First-principles data

Measurements on TiO2 (P42/mnm) find a shear modulus of 113.6 GPa (rutile, 298 K), a Young's modulus of 283 GPa (rutile, ceramic), a Poisson's ratio of 0.277 (rutile, single crystal, 298 K, Hill average from single-crystal constants, ultrasonic pulse), a C11 of 273 GPa (rutile, single crystal, 293 K), a C12 of 178 GPa (rutile, single crystal, 298 K, adiabatic) and a C13 of 149 GPa (rutile, single crystal, 293 K). We ran optB88-vdW on rutile (TiO2) and found that its orientation-averaged shear modulus G is 109 GPa, its isotropic Young's modulus is 280 GPa, its aggregate Poisson's ratio is 0.286, its elastic stiffness coefficient c11 is 267 GPa, its elastic stiffness coefficient c12 is 189 GPa and its elastic stiffness coefficient c13 is 154 GPa. As measured, Sc (P63/mmc) has a shear modulus of 29.1 GPa (α, close-packed hexagonal, 300 K), a Young's modulus of 75.2 GPa (298 K), a Poisson's ratio of 0.279 (hcp, α, 298 K), a C11 of 99.3 GPa (single crystal), a C12 of 45.7 GPa (α, close-packed hexagonal, single crystal, 300 K) and a C13 of 29.4 GPa (α, close-packed hexagonal, single crystal, 300 K). We ran MS2 on hcp Sc in P63/mmc and found that its orientation-averaged shear modulus G is 39.1 GPa, its isotropic Young's modulus is 96.0 GPa, its aggregate Poisson's ratio is 0.228, its elastic stiffness coefficient c11 is 113 GPa, its elastic stiffness coefficient c12 is 43.5 GPa and its elastic stiffness coefficient c13 is 24.8 GPa. In the lab, CeRhIn5 (P4/mmm) shows a C11 of 146.7 GPa (tetragonal HoCoGa5 type, single crystal, 300 K, resonant ultrasound spectroscopy), a C12 of 45.8 GPa (tetragonal HoCoGa5 type, single crystal, 300 K, resonant ultrasound spectroscopy) and a C13 of 54 GPa (tetragonal HoCoGa5 type, single crystal, 300 K, resonant ultrasound spectroscopy). When CeRhIn5 in P4/mmm is calculated with r²SCAN+D4, the orientation-averaged shear modulus G is 45.7 GPa, the isotropic Young's modulus is 114 GPa, the aggregate Poisson's ratio is 0.252, the elastic stiffness coefficient c11 is 143 GPa, the elastic stiffness coefficient c12 is 37.8 GPa and the elastic stiffness coefficient c13 is 48.5 GPa. As measured, CaB6 (Pm-3m) has a Young's modulus of 451.11 GPa (293 K). When CaB6 in Pm-3m is calculated with LAK, the orientation-averaged shear modulus G is 92.2 GPa, the isotropic Young's modulus is 231 GPa, the aggregate Poisson's ratio is 0.252, the elastic stiffness coefficient c11 is 459 GPa, the elastic stiffness coefficient c12 is 3.4 GPa and the elastic stiffness coefficient c13 is 3.4 GPa. In experiments on FeSi (P213), the shear modulus is 116.5 GPa (ultrasonic interferometry with synchrotron X-rays), the Young's modulus is 310 GPa, the C11 is 346.3 GPa (single crystal, 6.5 K, ultrasonic pulse-echo) and the C12 is 112.9 GPa (single crystal, 292.8 K, ultrasonic pulse-echo). When ε-FeSi is calculated with OFR2, the orientation-averaged shear modulus G is 158 GPa, the isotropic Young's modulus is 390 GPa, the aggregate Poisson's ratio is 0.230, the elastic stiffness coefficient c11 is 430 GPa, the elastic stiffness coefficient c12 is 145 GPa and the elastic stiffness coefficient c13 is 145 GPa. In the lab, Ca3Cr2Si3O12 (Ia-3d) shows a shear modulus of 92 GPa (uvarovite garnet), a C11 of 304 GPa (uvarovite, garnet, single crystal, 298 K) and a C12 of 91 GPa (uvarovite, garnet, single crystal, 298 K). When Ca3Cr2Si3O12 in Ia-3d is calculated with LAK, the orientation-averaged shear modulus G is 97.2 GPa, the isotropic Young's modulus is 243 GPa, the aggregate Poisson's ratio is 0.251, the elastic stiffness coefficient c11 is 314 GPa, the elastic stiffness coefficient c12 is 87.3 GPa and the elastic stiffness coefficient c13 is 87.3 GPa. Experiment gives GaS (P63/mmc) a C11 of 157 GPa (β, single crystal, Brillouin scattering), a C12 of 33.2 GPa (β, single crystal, Brillouin scattering) and a C13 of 15 GPa (295 K, ultrasound). We ran PBE0 on beta-GaS in P63/mmc and found that its orientation-averaged shear modulus G is 11.5 GPa, its isotropic Young's modulus is 27.9 GPa, its aggregate Poisson's ratio is 0.213, its elastic stiffness coefficient c11 is 108 GPa, its elastic stiffness coefficient c12 is 25.7 GPa and its elastic stiffness coefficient c13 is 0.8 GPa. In experiments on Cr2O3 (R-3c), the shear modulus is 129 GPa, the Young's modulus is 314 GPa (experimental value quoted through Pina et al.), the Poisson's ratio is 0.266 (isotropic average of measured elastic constants), the C11 is 374 GPa (single crystal), the C12 is 148 GPa (eskolaite, 298 K) and the C13 is 175 GPa (eskolaite, 298 K). When Cr2O3 in R-3c is calculated with vdW-DF3-opt2, the orientation-averaged shear modulus G is 98.7 GPa, the isotropic Young's modulus is 257 GPa, the aggregate Poisson's ratio is 0.302, the elastic stiffness coefficient c11 is 310 GPa, the elastic stiffness coefficient c12 is 136 GPa and the elastic stiffness coefficient c13 is 182 GPa. Experimentally, Ti5Si3 (P63/mcm) has a shear modulus of 96 GPa (single crystal, Hill average of elastic constants measured by resonance), a Young's modulus of 225 GPa (Mn5Si3 type), a Poisson's ratio of 0.22 (hexagonal D88 (Mn5Si3 type), single crystal, derived from measured single-crystal elastic constants), a C11 of 285 GPa (hexagonal Ti5Si3, 298 K), a C12 of 106 GPa (single crystal, rectangular parallelepiped resonance) and a C13 of 53.4 GPa (single crystal, rectangular parallelepiped resonance). We ran vdW-DF-cx on D88 Ti5Si3 and found that its orientation-averaged shear modulus G is 97.4 GPa, its isotropic Young's modulus is 239 GPa, its aggregate Poisson's ratio is 0.229, its elastic stiffness coefficient c11 is 293 GPa, its elastic stiffness coefficient c12 is 118 GPa and its elastic stiffness coefficient c13 is 56.8 GPa. We ran B3LYP on pyrochlore Ti2Yb2O7 and found that its orientation-averaged shear modulus G is 108 GPa, its isotropic Young's modulus is 276 GPa, its aggregate Poisson's ratio is 0.271, its elastic stiffness coefficient c11 is 367 GPa, its elastic stiffness coefficient c12 is 118 GPa and its elastic stiffness coefficient c13 is 118 GPa. Measurements on Be4B (P4/nmm) find a shear modulus of 135 GPa (ceramic, contains BeO and BeB2 impurities, some porosity) and a Poisson's ratio of 0.094 (ceramic, 1.5% voids). When Be4B in P4/nmm is calculated with SCAN, the orientation-averaged shear modulus G is 156 GPa, the isotropic Young's modulus is 341 GPa, the aggregate Poisson's ratio is 0.0947, the elastic stiffness coefficient c11 is 382 GPa, the elastic stiffness coefficient c12 is -12.9 GPa and the elastic stiffness coefficient c13 is 52.3 GPa. Experiment gives ZrN (Fm-3m) a shear modulus of 159 GPa (NaCl type), a Young's modulus of 510 GPa (fcc), a Poisson's ratio of 0.25, a C11 of 471 GPa (295 K, neutron scattering) and a C12 of 88 GPa (rock salt). We ran r²SCANh on rock-salt ZrN in Fm-3m and found that its orientation-averaged shear modulus G is 162 GPa, its isotropic Young's modulus is 406 GPa, its aggregate Poisson's ratio is 0.251, its elastic stiffness coefficient c11 is 571 GPa, its elastic stiffness coefficient c12 is 122 GPa and its elastic stiffness coefficient c13 is 122 GPa.